Simulation summary

- Fe2AsBr (P-6m2): GGA-PBE density of states N(E) averaged over approximately E_F ± 0.2 eV 1.052 states/eV per atom, average band velocity magnitude at E_F 2.192 10⁵ m/s, spin polarisation of the electronic states near the Fermi level -34.42 %, maximum spin magnetic moment on a single atom 2.298 Bohr magnetons
- CoNb (Pm-3m): GGA-PBEsol volume 14.0 Å^3/atom
- rutile WO2 (P42/mnm): r²SCAN volume 11.1 Å^3/atom [lab value: WO2 (P21/c): volume = 11.09 Å³/atom (diffraction)]
- VNb3Ta2N6 (P3m1), uniaxial strain ε = +3% along [1-100]: GGA-PBEsol mean ε_trans -0.608 %
- Ga4In4SSe7 (P3m1), at a pressure of 4 GPa: r²SCAN computed min. direct gap 1.072 eV
- Ti2LaKO6 (Pmm2): GGA-PBEsol (remark: doubtful: it includes the strain energy of another functional's geometry) enthalpy of formation -3.18 eV per atom
- Mo2CoPtSi2 (R-3m): r²SCAN (remark: doubtful: it includes the strain energy of another functional's geometry) enthalpy of formation 0.20 eV per atom
- Ga4TeSe2S (P3m1): r²SCAN+D4 directionally averaged hole effective mass (harmonic mean) 0.275 m0, VRH shear modulus G 18.52 GPa, VRH Young's modulus 45.98 GPa, elastic tensor component C11 98.86 GPa, elastic tensor component C12 25.67 GPa
- Sc5Al2N7 (R-3m), +4.5% uniaxial strain along [11-20]: GGA-PBE volume 10.9 Å^3/atom
- NbTiSr2O6 (I4/m), uniaxial strain ε = +2% along [100]: r²SCAN volume 12.7 Å^3/atom
- NbS2 (R3m), at a pressure of 8 GPa: PBE+D3(BJ) lattice parameter along the a axis 3.223 angstrom, unit-cell edge length c 16.62 angstrom, ρ_calc 5.233 g/cc, mean nearest-neighbour distance 2.433 angstrom [lab value: NbS2 (rhombohedral, R3m) at ambient pressure: a = 3.33, c = 17.891 Å, density = 4.4 g/cm³ (298 K)]
- WZrO5 (Pmc21): rev-vdW-DF2 computed band gap E_g 1.04 eV
- AlRuLa2O6 (I4/m), under biaxial strain of +0.75% in the (001) plane: GGA-PBEsol lattice parameter along the a axis 5.453 angstrom, unit-cell edge length c 7.763 angstrom, ρ_calc 7.219 g/cc, mean nearest-neighbour distance 2.017 angstrom, min. Ru–1NN distance 2.007 angstrom, longest Ru bond length in the first coordination shell 2.038 angstrom
- AgAu2 (Immm), -3% biaxial strain in the (001) plane: DFT-LDA volume 16.3 Å^3/atom
- Sn3Sb (Pmmm): GGA-PBE (remark: doubtful) average band velocity magnitude at E_F 9.261 10⁵ m/s
- LaRbAsCl (R3m), under biaxial strain of -1% in the (0001) plane: PBE+D3(BJ) computed min. direct gap 1.781 eV
- spinel Cr2ZnSe4: GGA-PBE volume 21.2 Å^3/atom
- wurtzite CuCl: GGA-PBEsol elastic tensor component C33 93.76 GPa, elastic tensor component C44 9.64 GPa
- Ni2Pt2CoSi4 (P3m1), uniaxial strain ε = -1% along [0001]: DFT-LDA volume 13.4 Å^3/atom
- In3CuAg2Au9 (P3m1), at a pressure of 2 GPa: GGA-PBE volumetric change -2.077 %
- Al2Ni3Mn (P4/mmm): DFT-LDA net magnetization 0.68 μB/atom
- GaAlN2 (Cm): DFT-LDA volume 10.7 Å^3/atom
- NiVBa2O6 (P4/mmm): GGA-PBEsol density of states N(E) averaged over approximately E_F ± 0.2 eV 0.545 states/eV per atom, spin polarisation of the electronic states near the Fermi level -73.65 %, maximum spin magnetic moment on a single atom 1.029 Bohr magnetons
- MnPBr (Pca21), spins antiparallel between neighbouring (001) planes: DFT-LDA density of states N(E) averaged over approximately E_F ± 0.4 eV 0.576 states/eV per atom, maximum spin magnetic moment on a single atom 2.266 Bohr magnetons, energy relative to the FM-initialized state -146.1 meV per Mn atom